Calculated properties

[r2SCAN] Au₂GdSi₂(001) [#139], terminated by a half layer of Gd over Si: electron work function = 3.21 eV
[r2SCAN with HSE06 band edges] RuSbS [P21/c], O on S's site, in the growth that favours it most (remark: further charges may be stable): formation energy E_f of the defect with charge 0 for a Fermi level at the top of the valence band = 1.44 eV, formation energy E_f of the defect with charge -1 for a Fermi level at the top of the valence band = 2.67 eV, formation energy E_f of the defect with charge -2 for a Fermi level at the top of the valence band = 4.06 eV
[r2SCAN] Ir₂SrBa₃O₉ [#15], neutral Ir monovacancy (V_Ir), Ir-rich limit: energy of formation = 4.86 eV
[HSE06] anatase TiO2 [I41/amd], (001) surface, ending in O over Ti, from the bulk band edges: ionization potential (IP) = 7.91 eV [experimental value: ionisation energy = 7.99 eV ((001) face, photoelectron spectroscopy)]
[r2SCAN+rVV10 with HSE06 band edges] GaBiTe [#8], Te monovacancy (V_Te), 2a site (0.78, 0, 0.21), most favorable growth conditions for the defect: energy of defect formation with the Fermi level at the gap centre = 1.57 eV
[HSE06] BeCd₃Te₄ [#215], Te interstitial (Teᵢ): ε(2+/+) − Ev = 0.07 eV, Ec − ε(2+/+) = 2.02 eV, ε(+/0) − Ev = 0.34 eV, Ec − ε(+/0) = 1.76 eV, ε(0/2-) − Ev = 1.70 eV, Ec − ε(0/2-) = 0.39 eV
[HSE06] β-Si3N4 [P63/m], Si on N's site next to interstitial O (remark: Si_N–O_i(+3) can rearrange into a lower defect; the host may rearrange around Si_N–O_i(+3); Si_N–O_i can rearrange into a lower defect): complex binding energy (> 0 is attractive) for Si_N[2+] + Oᵢ[+] → (Si_N–Oᵢ)[3+] = 4.65 eV
[r2SCAN with HSE06 band edges] V₂SnSrO₈ [#15], Sn monovacancy (v_Sn) (remark: further charges may be stable): ε(3+/2+) − Ev = 0.32 eV, Ec − ε(3+/2+) = 4.54 eV, ε(2+/+) − Ev = 0.73 eV, Ec − ε(2+/+) = 4.12 eV, ε(+/0) − Ev = 1.41 eV, Ec − ε(+/0) = 3.44 eV
[r2SCAN with HSE06 band edges] HfO₂ [#29], interstitial Pd (Pdᵢ) (remark: further charges may be stable): number of unpaired spins in charge state +4 = 0.00, number of unpaired spins in charge state +2 = 0.00, number of unpaired spins in charge state +1 = 1, number of unpaired spins in charge state 0 = 0.00, number of unpaired spins in charge state -2 = 0.00, number of unpaired spins in charge state -3 = 1
[r2SCAN] Ga₂CaAs₂O₇(0001) [#155], terminated by a half layer of Ca over 3 O: Δz of surface Ca (positive away from the slab center) = -0.67 Å
[r2SCAN+rVV10] Sr2LaN2 [R-3m]: exfoliation energy per unit area = 65.3 meV/Å², E_exfoliation = 161 meV/atom, interlayer binding energy for an energetically more favourable stacking = 65.8 meV/Å², single-layer electronic density of states at the Fermi energy = 0.44 per eV per atom, single-layer work function Φ = 3.63 eV
[HSE06] alpha-Al2O3 [R-3c], Si on Al's site next to Y on Al's site (remark: Si_Al–Y_Al(-3) may not be converged; some electrons of Si_Al–Y_Al(-3) may be the host's own): net spin moment at charge -3 = 0 μ_B